[DFT (r2SCAN)] RuPt (space group #129) (remark: without LO-TO splitting): highest Γ-point phonon frequency = 242 cm-1
[DFT-LDA] In5PBi2Sb2 (space group #160): atomic volume = 33 Å³/atom
[WC] zinc telluride (space group #181), +1.5% uniaxial strain along [0001]: atomic volume = 25 Å³/atom; vs measured: unstrained ZnTe (F-43m): volume 28.22 Å³/atom (diffraction)
[DFT (PBEsol)] ordered Ba0.5Sr1.5MgSbAs (space group #8): formation energy per atom = -1.0 eV atom⁻¹
[hybrid DFT (HSE06)] Li2InGaSe4 (space group I-4), at 8 GPa: calculated smallest direct gap = 3.316 eV
[N12] RhPdZnAl (space group #99), at 12 GPa: density of states within about 0.2 eV of the Fermi energy = 0.312 states/eV per atom, mean magnitude of the group velocity on the Fermi surface = 5.915 10⁵ m/s
[vdW-DF-C09] TaNb2Au6Ga3 (space group #65) (remark: doubtful: it includes the strain energy of another functional's geometry): formation energy per atom = -0.1 eV atom⁻¹
[hybrid DFT (HSE06)] Lu2OSeF2 (space group #166): ρ_calc = 8.967 g cm⁻³, nearest-neighbor distance averaged over all atoms = 2.340 Å, unit-cell parameter a = 3.844 Å, lattice parameter c = 41.92 Å, average Lu-site bond length (first coordination sphere) = 2.308 Å